Simulation summary

Li5AgS4 (space group C2/m) by HSE06 => calculated band gap 0.8 eV
tetragonal Ga4PAsSb2 (space group No. 121) by BLYP (remark: doubtful: the gap is so narrow that the bands may be crossed or inverted) => calculated band gap 0.1 eV
C10H22MnN4O16P4 (space group P-1), at 2.5 GPa by HSEsol => calculated band gap 4.6 eV
Rh4CuAl5 (space group P4/mmm), +2.4% biaxial strain in the (001) plane by HSEsol => calculated band gap 0.0 eV
tetragonal Ni4Sc8AgLi3 (space group No. 139) by vdW-DF3-opt2 => calculated band gap 0.0 eV
NiCu10Al3 (space group P3m1), at 16 GPa by LAK => calculated band gap 0.0 eV
orthorhombic ZrHfFr8Te8 (space group No. 38) by EV93 => calculated band gap 2.4 eV
RbMnSb (space group P4/nmm) by DD-r2SCANH => calculated band gap 1.6 eV
orthorhombic CuNpCsS3 (space group No. 63) by LDA => calculated band gap 0.0 eV
orthorhombic AlGaO3 (space group No. 62), using the ScAlO3 cell parameters by PBEsol => calculated band gap 2.2 eV [experiment: AlGaO3 (alloy, R-3c): band gap = 6.45 eV (film, XPS energy-loss onset)]
hexagonal Ni7Ge (space group No. 187) by HISS (remark: doubtful: the cell isn't fully relaxed) => calculated band gap 0.0 eV
trigonal Sn3Si5C6Ge2 (space group No. 156), +0.8% isotropic strain within the (0001) plane by r²SCAN => calculated band gap 0.0 eV
orthorhombic Y2MgSe4 (space group No. 40) by B3PW91 => calculated band gap 3.4 eV
RbLi2AsCl6 (space group R-3) by HSE06 => calculated band gap 4.5 eV
cubic AgRh7 (space group No. 225), +1.2% isotropic strain within the (001) plane by HSEsol => calculated band gap 0.0 eV
tetragonal ordered Mg0.25Zn0.75Te (space group No. 115) by r2SCANh => calculated band gap 2.6 eV [experiment: Mg0.25Zn0.75Te (alloy, F-43m): band gap = 2.4 eV (UV-vis-NIR transmittance)]
tetragonal PbCa3Se4 (space group No. 123) by HSE06 => calculated band gap 1.7 eV
Ba2CoPO6 (space group Fm-3m) by MS-B86bl => calculated band gap 0.0 eV
trigonal Pt2HfS2Se4 (space group No. 156), pressurized to 1 GPa by HSE06+D3 => calculated band gap 0.5 eV
orthorhombic PdK2Se2 (space group No. 71) by r2SCAN0 => calculated band gap 2.5 eV
orthorhombic ZnMg2As2 (space group No. 72), uniaxial [001] strain of -1.5% by BLYP => calculated band gap 0.0 eV
hexagonal CuCo3LuC (space group No. 191), uniaxial [0001] strain of +1.6% by r²SCAN => calculated band gap 0.0 eV
monoclinic C2H4N2O2 (space group No. 14) by DD-RSH-CAM => calculated band gap 7.2 eV
monoclinic Ca4Mg2As2BiSb (space group No. 8) by PBEsol+D3 => calculated band gap 0.9 eV
monoclinic V2MgO2F8 (space group No. 12) by rev-vdW-DF2 => calculated band gap 3.2 eV
tetragonal SnZnCu2Se4 (space group No. 121), applied [110]–[001] shear of +4.5% by HSE06 => calculated band gap 0.6 eV [experiment: unstrained SnZnCu2Se4 (tetragonal (kesterite or stannite), I-4): band gap = 0.93 eV (300 K, spectroscopic ellipsometry)]
tetragonal AuLa2LiO2S2 (space group No. 115) by evGW0@r2SCAN => calculated band gap 2.8 eV
monoclinic Mg2Ge2P3As (space group No. 5), ordering with P1 symmetry, 67% of pairs unlike by HSE06 => calculated band gap 2.1 eV
trigonal Ge2Bi2S5 (space group No. 156), ordering with P3m1 symmetry, 43% of pairs unlike by r2SCAN+rVV10 => calculated band gap 0.4 eV
Mo3S2Se4 (space group Cm), +1.5% biaxial strain in the (001) plane by GFN1-xTB (tight binding) => calculated band gap 1.3 eV
orthorhombic AlGa4Y2BN8 (space group No. 38) by PBEsol => calculated band gap 1.2 eV
BaSi4O9 (space group C2) by HSE06 => calculated band gap 6.2 eV